Calculated properties

VNbTa2O10 (No. 6); DFT (PBEsol); volume 13.2 Å³ per atom
NbSSe (R3m); rev-vdW-DF2; volume 20.9 Å³ per atom
FeAs4 (No. 15); SevenNet-0 (machine-learned potential); volume 18.3 Å³ per atom
berndtite (tin(IV) sulfide) (No. 164); r2SCAN+D3(BJ); volume 23.0 Å³ per atom
La4Hf3ZrO14 (R-3m); DFT (r2SCAN); volume 14.3 Å³ per atom
TiHfN2 (No. 59); DFT (PBE); volume 10.7 Å³ per atom
Sc2Zn2InGaO8 (Cm); DFT (PBEsol); volume 12.0 Å³ per atom
Bi2O2Se (I4/mmm); DFT-LDA; volume 18.3 Å³ per atom; vs experiment: volume 18.49 Å³/atom (diffraction)